Simulation summary

Formula  Space group  System  expt.  Method  Remark  Result
C8H10N2O6  P1  at 4.5 GPa  C8H10N2O6 (P1) at ambient pressure: volume 9.63 Å³/atom (293 K, diffraction)  PET-MAD-S 1.6+D3(BJ) (machine-learned potential)  -  average volume per atom 7.5 Å³/atom
NbMoTi2O8  C222  -  -  r2SCAN  -  net magnetization 0.25 μ_B/atom
SnTiSe3Te  Cm  -  -  r2SCAN+rVV10  -  calculated energy gap 0.00 eV
Fe10Si  C2/m  spin polarization neglected  -  mBEEF  doubtful: it includes the strain energy of another functional's geometry  energy relative to the ferromagnetically initialized state 685.6 meV per Fe atom
AuInGeS4  I-4  -  -  MACE-MPA-0+D3(BJ) (machine-learned potential)  -  compression modulus 42 GPa
tetragonal TaRu  -  -  -  HSE06  -  electronic DOS in a window of about ±0.2 eV centered on the Fermi energy 0.648 states/eV per atom; avg. Fermi velocity vF 7.780 10⁵ m/s
Ta2Cr3Ni  R-3m  -  -  r2SCAN  -  electronic DOS in a window of about ±0.2 eV centered on the Fermi energy 1.303 states/eV per atom
α-Sr2VO4  -  -  -  r2SCAN  -  electronic DOS in a window of about ±0.2 eV centered on the Fermi energy 0.282 states/eV per atom; degree of spin polarisation around EF 97.24 %; largest on-site spin moment 0.998 Bohr magnetons